ZnO, sheet, biaxial strain ε_∥ = +3%
functional: HSE06@PBE
computed E_gap: 2.33 eV

AlB3P4 (space group P-43m)
functional: GW (G0W0 from PBE)
computed E_gap: 1.69 eV

trigonal TiSnSi₂O₈ (space group P3, no. 143), at 1.5 GPa
functional: DFT-LDA
computed E_gap: 3.48 eV

trigonal Al₅InN₆ (space group P31m, no. 157), biaxially strained by -3% in the (0001) plane
functional: DFT (PBE)
computed E_gap: 2.99 eV

monoclinic HfSSe (space group P2/m, no. 10), biaxially strained by -1.5% in the (100) plane
functional: DFT-LDA
computed E_gap: 0.00 eV

diamond cubic Si (space group Fd-3m)
functional: DFT (PBE)
computed E_gap: 0.61 eV
measured: band gap = 1.14 eV (diamond)

rhombohedral GaAlSe₃ (space group R3c, no. 161)
functional: DFT (PBE)
computed E_gap: 0.00 eV

trigonal Ge₂Si₃C₅ (space group P3m1, no. 156), biaxially strained by +3% in the (0001) plane
functional: HSE06@PBE
computed E_gap: 2.75 eV

NaLiNb2O6 (space group R3), +1.5% biaxial strain in the (0001) plane
functional: DFT (PBE)
computed E_gap: 3.19 eV

FeMnSSe (space group R3m), on the lattice of MgMnSSe
functional: r2SCAN meta-GGA
computed E_gap: 0.00 eV

Hf2ZrSe6 (space group P-3m1)
functional: PBE+D3(BJ)
computed E_gap: 0.15 eV

tetragonal SnAl₂HfO₆ (space group P4/mmm, no. 123), at 6 GPa
functional: HSE06@PBE
computed E_gap: 2.72 eV

monoclinic ZrNb₃Si₄ (space group Pm, no. 6)
functional: RPBE
computed E_gap: 0.00 eV

1T-HfS₂ (space group P3̄m1, no. 164), +2% (0001) biaxial strain, out-of-plane dimension fixed
functional: PBE+D3(BJ)
computed E_gap: 1.01 eV
measured: unstrained HfS2 (P-3m1): band gap = 1.96 eV

SrAgSF (space group P4/nmm), -2.4% uniaxial strain along [001]
functional: HSE06@PBE
computed E_gap: 2.40 eV

TiSi7C8 (space group P3m1)
functional: SCAN
computed E_gap: 1.03 eV

trigonal GaAlN₂ (space group P3m1, no. 156), biaxially strained by +2% in the (0001) plane
functional: GLLB-SC
computed E_gap: 4.18 eV

trigonal AsSbCl₃I₃ (space group P3, no. 143)
functional: PBEsol+D3(BJ)
computed E_gap: 2.35 eV

orthorhombic Mo₃WS₈ (space group Imm2, no. 44)
functional: DFT-LDA
computed E_gap: 0.73 eV

zinc-blende GaN (space group F-43m)
functional: HSE06 hybrid DFT
computed E_gap: 3.04 eV
measured: band gap = 3.3 eV (cubic)

monoclinic W₅Mo₃ (space group P2, no. 3), shear strain of +3.38% between the [001] and [010] directions
functional: r2SCAN meta-GGA
computed E_gap: 0.00 eV

Bi4S3Te3 (space group Cm)
functional: PBE+D3(BJ)
computed E_gap: 0.47 eV
measured: Bi2Te1.5S1.5 (alloy, R-3m): band gap = 0.2 eV (ARPES at 10-80 K)

Pb2HfRuO6 (space group I4/m)
functional: DFT (PBEsol)
computed E_gap: 0.00 eV

α-Si₃N₄ (space group P31c, no. 159), uniaxial strain ∥ [112̄0]: +2.4%
functional: GFN1-xTB (tight binding)
computed E_gap: 4.83 eV
measured: unstrained Si3N4 (P31c): optical gap = 5.6 eV (powder, diffuse reflectance edge)